* PtMoSe2Te2, isolated sheet: r2SCAN (remark: doubtful: a missing or small moment may come from starting with too little spin, or none) ΔEf -0.3 eV/atom
* L12 Pd3La (Pm-3m): PBE Voigt–Reuss–Hill shear modulus 45.77 GPa, modulus of elasticity (Hill average) 120.3 GPa, single-crystal elastic constant C11 161.4 GPa, single-crystal elastic constant C12 80.86 GPa, single-crystal elastic constant C44 49.83 GPa, ν (Hill average) 0.314
* alpha-silicon nitride, uniaxial [0001] strain of +2.4%, laterally clamped: LDA CBM effective mass 0.75 m_0; vs observed: Si3N4 (amorphous): electron mass = 0.5 m_e (film, approximate value)
* FeI3O9 (P6_3), under uniaxial strain of +2.4% in the [0001] direction: optB88-vdW (remark: not the ground state; doubtful) largest on-site spin moment 3.922 μB; vs observed: unstrained FeI3O9 (P63): ordered moment = 4.08 μB (for Fe, 1.6 K, neutron powder diffraction)
* GaAlAsP (Pmm2), +1.2% biaxial strain parallel to (010): PET-OMAD-S (machine-learned potential) volume 22 Å^3/atom
* BiAl2LaO6 (R32): PBE ΔEf -2.6 eV/atom
* Cu3PS4 (copper thiophosphate) (Pc): PET-OMAD-S (machine-learned potential) volume 17 Å^3/atom; vs observed: Cu3PS4 (Pmn21): volume = 17.52 Å³/atom (diffraction)
* WMoTe4 (P-6m2): LDA single-crystal elastic constant C33 54.81 GPa, single-crystal elastic constant C44 27.86 GPa, ν (Hill average) 0.172
* Sn5SiGe6 (P31m), under +3% shear between [1-100] and [11-20]: r2SCAN strain-induced change in total energy 2.900 meV per atom, τ_shear 1.190 GPa
* Nb3V3Ru2 (R3m): PET-OMat-S (machine-learned potential) bulk modulus 210 GPa
* NbTaScYO8 (P2), uniaxial [001] strain of -3.6%, laterally clamped: r2SCAN hole effective mass (harmonic mean over directions) 1.809 m_0, strain-induced change in total energy 15.41 meV per atom, uniaxial normal stress (compression negative) -11.08 GPa
* NaSbSeTe, isolated sheet, uniaxial strain εxx = +2.4%, x ∥ shortest lattice vector: HSEsol computed band gap 0.5 eV
* Cu2PBr (R3m): PBE length of lattice vector a 3.642 Å, unit-cell edge length c 21.08 Å, ρ_calc 4.896 g cm⁻³, avg. NN distance rNN 2.281 Å
* Pt2GeSi (Pmma), -1% biaxial strain parallel to (001): PET-OMAD-S (machine-learned potential) strain-induced change in total energy 2.556 meV per atom, mean biaxial stress (tension positive) -2.728 GPa
* TaVO4 (Cmc2_1): PBEsol (remark: doubtful: the gap is so narrow that the bands may be inverted) CBM effective mass 1.19 m_0
* GaVO4 (gallium vanadate) (Cmmm): PET-OMat-S (machine-learned potential) minimum optical phonon frequency ω_min at the Γ point (imaginary modes negative) -305.8 1/cm